At the GGA-PBEsol level, Sc$_{5}$Al$_{2}$N$_{7}$ in R$\bar{3}$m, #166 (+2% [0001] uniaxial strain, lateral dimensions fixed) shows a computed E$_{gap}$ of 0.32 eV.

According to WC, MgZn$_{2}$HgSe$_{4}$ in Pmm2, #25 has a computed E$_{gap}$ of 0.55 eV.

According to r²SCAN, Ba$_{2}$PbSnSe$_{6}$ in P4/mmm, #123 has a computed E$_{gap}$ of 0.00 eV.

At the HSE06@PBE level, HfO$_{2}$ in P4$_{2}$/nmc, #137 (uniaxial [001] strain of +2%) shows a computed E$_{gap}$ of 6.51 eV. In the lab, unstrained HfO2 (phase not stated) shows a band gap of 5.6 eV.

At the GW (G₀W₀@PBEsol) level, SnC$_{7}$ in P$\bar{4}$3m, #215 shows a computed E$_{gap}$ of 2.39 eV.

At the GGA-PBE level, ReWS$_{4}$ in Pm, #6 shows a computed E$_{gap}$ of 0.00 eV.

At the AM05 level, LiBS$_{2}$ in R3m, #160 (at p = 2 GPa) shows a computed E$_{gap}$ of 0.74 eV.

At the vdW-DF-C09 level, AuGaO$_{2}$ in P4mm, #99 shows a computed E$_{gap}$ of 0.00 eV.

According to r2SCAN+rVV10, ScNbVMo in Pm, #6 (uniaxial [100] strain of +2.25%) has a computed E$_{gap}$ of 0.00 eV.

According to r2SCANh, NaY$_{2}$CuS$_{4}$ in Cmcm, #63 has a computed E$_{gap}$ of 1.75 eV.

At the HSE level, Sc$_{4}$GeO$_{8}$ in C2/m, #12 shows a computed E$_{gap}$ of 5.11 eV.

At the GGA-PBE level, Ag$_{2}$S in Cmcm, #63 ((001) biaxial strain, ε = -2.4%) shows a computed E$_{gap}$ of 1.18 eV. When Ag2S (P21/c) is measured, the optical gap is 0.9 eV (assuming direct transitions, at an unstated temperature, from a Tauc plot of absorption, on a cold-rolled foil).

At the GW (G₀W₀@PBE) level, wurtzite ZnO in P63mc shows a computed E$_{gap}$ of 2.04 eV. Experiment gives it a band gap of 3.37 eV (wurtzite, bulk).

At the r²SCAN level, BeAu$_{2}$ in I4/mmm, #139 shows a computed E$_{gap}$ of 0.00 eV.

At the HSE06@PBE level, InGaAlP$_{3}$ in P3m1, #156 ((11$\bar{2}$0) biaxial strain, ε = +2.25%) shows a computed E$_{gap}$ of 1.72 eV.

At the DFT-LDA level, Zn$_{2}$SSe in P3m1, #156 ((0001) biaxial strain, ε = +1%) shows a computed E$_{gap}$ of 1.33 eV.

According to GW (G₀W₀@PBE), LiOH in P4/nmm, #129 (uniaxial [100] strain of +0.75%) has a computed E$_{gap}$ of 7.47 eV.

According to SCAN, HfZrGeO6 in P3m1 has a computed E$_{gap}$ of 2.61 eV.

According to HSE, Ge$_{6}$SSe$_{3}$Te$_{2}$ in C2/m, #12 has a computed E$_{gap}$ of 0.20 eV.

At the HSEsol level, cubic CaTiO3 in Pm-3m shows a computed E$_{gap}$ of 3.28 eV. Measurements on CaTiO3 (Pnma) find a band gap of 3.6 eV (approximate).

According to PBE0, Cu$_{2}$HgSiTe$_{4}$ in C2, #5 has a computed E$_{gap}$ of 1.68 eV.

According to DFT-LDA, CuGaO2 in P3m1 (+0.5% biaxial strain in the (0001) plane) has a computed E$_{gap}$ of 0.00 eV. When unstrained CuGaO2 (delafossite) is measured, the optical gap is 3.6 eV (direct absorption edge).

According to MS2, CdHgZn$_{3}$S$_{5}$ in R3m, #160 ((0001) biaxial strain, ε = +1.6%) has a computed E$_{gap}$ of 1.05 eV.

At the GW (G₀W₀@LDA) level, antifluorite Rb$_{2}$Se in Fm$\bar{3}$m, #225 (at p = 4 GPa) shows a computed E$_{gap}$ of 3.43 eV.